Hg3TeO6 in No. 206; r2SCAN; formation energy -0.71 eV/atom
CaAlSiH in P3m1, temperature: 300, bands: hse06, carriers: holes, doping: 19; r2SCAN's bands fitted to HSE06's (with spin-orbit coupling); band gap of the bands used, in HSE06 with spin-orbit coupling 0.89 eV
Dion–Jacobson layered perovskite CsBa2Nb3O10; r2SCAN, of the electrons alone, at long wavelengths; refractive index 2.099; birefringence 0.170
La4Ge3 in No. 220; r2SCAN; density 6.20 g/cm³; cohesive energy 4.88 eV/atom; states at Fermi level 0.02 per eV per atom
NbO2(ClO2) in C2; r2SCAN+rVV10; density 3.52 g/cm³; cohesive energy 4.75 eV/atom
SrTe3 in No. 113; r2SCAN+rVV10; density 5.96 g/cm³; energy above competing phases 72 meV/atom; cohesive energy 3.31 eV/atom
Heusler MgNi2Sb; phonons alone in r2SCAN, at 300 K; mean free path of electrons at 300 K in r2SCAN 7.1 nm
ZnGa5Se6 in No. 164; r2SCAN+D4; formation energy -0.67 eV/atom
LiBeN in No. 129; rev-vdW-DF2; net magnetic moment 0.00 μB/atom
periclase (MgO); HSE06; computed least direct gap 6.56 eV; density 3.61 g/cm³; energy above competing phases -1505 meV/atom; vs measured: band gap = 7.5 eV (rocksalt, approximate value), density = 3.58 g/cm³ (magnesia)
K2Zn(SeO3)2 in No. 166; r2SCAN+rVV10; net magnetic moment 0.00 μB/atom
Ba2BiBrCl6 in No. 71; r2SCAN+rVV10; volume 28.1 Å³/atom
Cs2NaAlH6 in No. 225; r2SCAN+rVV10; volume 15.5 Å³/atom
CsSnH2F3 in C2/m; r2SCAN+rVV10, calibrated; isomer shift of ¹¹⁹Sn 1.09 mm/s
SmDyCuCoO6 in R3; a learned potential, Reuss's bound at 300 K, on a structure that the potential relaxed and DFT didn't; Reuss bulk modulus at 300 K by a learned potential 154.7 GPa
PtTeSe in No. 156; PBEsol; phonon-limited resistivity at 300 K along the best direction 20.97 μΩ cm; ratio of the highest to the lowest resistivity by direction 1.24; phonon-limited resistivity at 77 K by Ziman's formula 3.91 μΩ cm; rise of the phonon-limited resistivity with temperature at 300 K 0.35 % per K; Drude lifetime of the electrons at 300 K 14.0 fs; plasma energy in PBEsol 3.95 eV
LuBi2O4Br in No. 123; r2SCAN+rVV10; lowest optical vibration at Γ 60 cm⁻¹; highest vibration at Γ, with the longitudinal shift 559 cm⁻¹; mean frequency of the polar vibrations 116 cm⁻¹
half-Heusler MgAgSb; r2SCAN; volume 23.0 Å³/atom; vs measured: MgAgSb (I-4c2): volume = 22.27 Å³/atom (diffraction)
ThNBr in No. 129; r2SCAN; computed band gap 3.01 eV
MgPtTe in F-43m; r2SCAN; energy above competing phases 78 meV/atom; states at Fermi level 0.13 per eV per atom
Rb2Al2Sb2O7 in No. 164; HSE06; formation energy -2.19 eV/atom
CdZn(CO3)2 in No. 147; r2SCAN; bulk modulus 120 GPa
CuIn2S3Cl in R-3m; r2SCAN; volume 21.7 Å³/atom
CoPtP in No. 129; phonons alone in PBEsol, at 300 K; mean free path of electrons at 300 K 13.4 nm